DFT results

According to r2SCAN+rVV10, FePdS2 [P-6m2] (on the lattice of VPdS2) has a density of electronic states g(E) within roughly 0.2 eV on either side of the Fermi level of 0.573 states/eV per atom, an average band velocity magnitude at EF of 3.827 10⁵ m/s, a spin polarisation near the Fermi level of 26.01 % and a maximum atom-resolved spin moment of 2.567 μ_B.
According to AM05, MgLa2N [P63/mmc] (on the lattice of MgSc2N) (remark: doubtful) has a density of electronic states g(E) within roughly 0.2 eV on either side of the Fermi level of 0.874 states/eV per atom.
At the r²SCAN level, CdGe2 [R-3m] shows a density of electronic states g(E) within roughly 0.2 eV on either side of the Fermi level of 0.286 states/eV per atom, an average band velocity magnitude at EF of 10.65 10⁵ m/s, a G_Hill of 17.81 GPa, a VRH-averaged elastic modulus E of 48.25 GPa, an elastic stiffness constant C11 of 98.44 GPa and an elastic stiffness constant C12 of 31.33 GPa.
At the HSE06 level, intermetallic Lu3Al7 [Cmmm, no. 65] shows a density of electronic states g(E) within roughly 0.2 eV on either side of the Fermi level of 0.455 states/eV per atom.
At the PBEsol level, intermetallic WIrCo2 [Cmcm, no. 63] ((010) biaxial strain, ε = -0.8%) shows a density of electronic states g(E) within roughly 0.2 eV on either side of the Fermi level of 0.787 states/eV per atom, a spin polarisation near the Fermi level of 1.19 %, a maximum atom-resolved spin moment of 0.261 μ_B, an energy relative to the unstrained structure of 3.347 meV atom⁻¹ and a half-trace of the in-plane stress tensor (compression negative) of -5.404 GPa.
At the MS-B86bl level, NbFe3 [Pm-3m] shows a density of electronic states g(E) within roughly 0.2 eV on either side of the Fermi level of 0.655 states/eV per atom, an average band velocity magnitude at EF of 3.842 10⁵ m/s, a spin polarisation near the Fermi level of -36.73 % and a maximum atom-resolved spin moment of 1.049 μ_B.
According to r2SCAN+SOC, VZrCN [R3m, no. 160] has a density of electronic states g(E) within roughly 0.2 eV on either side of the Fermi level of 0.440 states/eV per atom and an average band velocity magnitude at EF of 4.050 10⁵ m/s.
According to PBEsol+SOC, La3Si2C2 [I4/mmm, no. 139] has a density of electronic states g(E) within roughly 0.2 eV on either side of the Fermi level of 0.702 states/eV per atom.
At the LDA level, TiSeTe [P3m1] shows a density of electronic states g(E) within roughly 0.2 eV on either side of the Fermi level of 0.449 states/eV per atom and an average band velocity magnitude at EF of 3.468 10⁵ m/s.
According to HSE06, Ca4Zn2N2BiSb [P4/mmm] has a density of electronic states g(E) within roughly 0.2 eV on either side of the Fermi level of 0.066 states/eV per atom.
According to PBEsol+SOC, FeNiAs [P-62m] (spins parallel) has a density of electronic states g(E) within roughly 0.2 eV on either side of the Fermi level of 0.791 states/eV per atom, a maximum atom-resolved spin moment of 1.511 μ_B and a maximum absolute site-resolved orbital moment m_orb of 0.048 μ_B.
According to r2SCAN-L, Pt4Mn3Fe [I4/mmm] (on the lattice of Ni4Mn3Fe) has a density of electronic states g(E) within roughly 0.2 eV on either side of the Fermi level of 0.966 states/eV per atom, a spin polarisation near the Fermi level of 7.25 % and a maximum atom-resolved spin moment of 3.091 μ_B.
At the PBEsol level, intermetallic Ca2Ir2Al [Immm, no. 71] (uniaxially strained by +1.5% along [001], zero transverse strain) shows a density of electronic states g(E) within roughly 0.2 eV on either side of the Fermi level of 0.474 states/eV per atom, an energy relative to the unstrained structure of 1.701 meV atom⁻¹ and a uniaxial stress (tension positive) of 1.814 GPa.
At the r²SCAN level, Cd2Sn2HgTe5 [Cm] shows a density of electronic states g(E) within roughly 0.2 eV on either side of the Fermi level of 0.266 states/eV per atom.
According to LAK, Ni (nickel) [Pm-3n, no. 223] has a density of electronic states g(E) within roughly 0.2 eV on either side of the Fermi level of 1.050 states/eV per atom, a spin polarisation near the Fermi level of -75.58 % and a maximum atom-resolved spin moment of 0.863 μ_B. As measured, Ni (Fm-3m) has an ordered moment of 0.6 μB (for Ni, reduced to saturation at 0 K).
According to vdW-DF2, V5S4 [I4/m] (+0.5% uniaxial strain along [001]) has a density of electronic states g(E) within roughly 0.2 eV on either side of the Fermi level of 0.672 states/eV per atom.
At the vdW-DF3-opt2 level, intermetallic Sr2Au6In [Fm-3m, no. 225] (remark: doubtful) shows a density of electronic states g(E) within roughly 0.2 eV on either side of the Fermi level of 0.251 states/eV per atom.
At the SCAN+rVV10 level, intermetallic RuPtCuAl3 [Pmm2, no. 25] shows a density of electronic states g(E) within roughly 0.2 eV on either side of the Fermi level of 0.538 states/eV per atom, a spin polarisation near the Fermi level of -29.76 % and a maximum atom-resolved spin moment of 1.490 μ_B.
At the LDA level, intermetallic V4Mo [R-3m, no. 166] shows a density of electronic states g(E) within roughly 0.2 eV on either side of the Fermi level of 1.393 states/eV per atom.
According to rMS-RPBEl, NpCuSbO [P4/nmm] has a density of electronic states g(E) within roughly 0.2 eV on either side of the Fermi level of 1.492 states/eV per atom, a spin polarisation near the Fermi level of 87.62 % and a maximum atom-resolved spin moment of 3.503 μ_B.
At the PBEsol level, intermetallic Nb5VRhNi [Pmm2, no. 25] shows a density of electronic states g(E) within roughly 0.2 eV on either side of the Fermi level of 0.919 states/eV per atom.
According to LDA, UCu2Ge2 (uranium copper germanide) [I4/mmm, no. 139] has a density of electronic states g(E) within roughly 0.2 eV on either side of the Fermi level of 1.592 states/eV per atom, a spin polarisation near the Fermi level of 78.47 % and a maximum atom-resolved spin moment of 2.070 μ_B. In experiments on it, the ordered moment is 1.6 μB (ThCr2Si2 type, for U).
According to HSE06, Ti4O5 (titanium oxide) [I4/m, no. 87] ((100) plane strained biaxially by +2%, remaining dimensions unchanged) has a density of electronic states g(E) within roughly 0.2 eV on either side of the Fermi level of 0.293 states/eV per atom, an energy relative to the unstrained structure of 10.87 meV atom⁻¹ and a half-trace of the in-plane stress tensor (compression negative) of 10.26 GPa.
According to r²SCAN, Sc2Cu2Ga [P4/mbm] (+2.4% uniaxial strain along [110], other dimensions held) (remark: doubtful) has a density of electronic states g(E) within roughly 0.2 eV on either side of the Fermi level of 0.683 states/eV per atom and an energy relative to the unstrained structure of 4.477 meV atom⁻¹.
At the r²SCAN level, Ca2Ir4ZnSi3 (calcium iridium zinc silicide) [P-4m2, no. 115] shows a density of electronic states g(E) within roughly 0.2 eV on either side of the Fermi level of 0.299 states/eV per atom, a G_Hill of 58.62 GPa, a VRH-averaged elastic modulus E of 157.0 GPa, an elastic stiffness constant C11 of 244.6 GPa, an elastic stiffness constant C12 of 110.0 GPa and an elastic stiffness constant C13 of 129.8 GPa.
At the LDA level, intermetallic LaZnGa3 [I-4m2, no. 119] shows a density of electronic states g(E) within roughly 0.2 eV on either side of the Fermi level of 0.288 states/eV per atom.
At the HSE06 level, intermetallic ScRuZn5 [P4/mmm, no. 123] ((001) plane strained biaxially by +2.4%, remaining dimensions unchanged) shows a density of electronic states g(E) within roughly 0.2 eV on either side of the Fermi level of 0.527 states/eV per atom, an energy relative to the unstrained structure of 10.59 meV atom⁻¹ and a half-trace of the in-plane stress tensor (compression negative) of 3.940 GPa.
According to LDA, intermetallic Li8Ga [I4/mmm, no. 139] (remark: doubtful) has a density of electronic states g(E) within roughly 0.2 eV on either side of the Fermi level of 0.388 states/eV per atom.
According to HSE06, intermetallic Y2TiLi6 [P6/mmm, no. 191] has a density of electronic states g(E) within roughly 0.2 eV on either side of the Fermi level of 0.581 states/eV per atom, a spin polarisation near the Fermi level of 9.41 % and a maximum atom-resolved spin moment of 2.278 μ_B.
At the AM05 level, SnGe3C6 [Imm2] shows a density of electronic states g(E) within roughly 0.2 eV on either side of the Fermi level of 0.133 states/eV per atom.
According to r2SCAN+rVV10, C11b niobium disilicide [I4/mmm, no. 139] has a density of electronic states g(E) within roughly 0.2 eV on either side of the Fermi level of 0.285 states/eV per atom, an average band velocity magnitude at EF of 7.337 10⁵ m/s and an energy relative to the P6422 phase of 117.7 meV atom⁻¹.
According to r²SCAN, rock salt cadmium monoxide ((001) biaxial strain, ε = +1.6%) has a density of electronic states g(E) within roughly 0.2 eV on either side of the Fermi level of 0.057 states/eV per atom, an energy relative to the unstrained structure of 4.137 meV atom⁻¹ and a half-trace of the in-plane stress tensor (compression negative) of 3.186 GPa.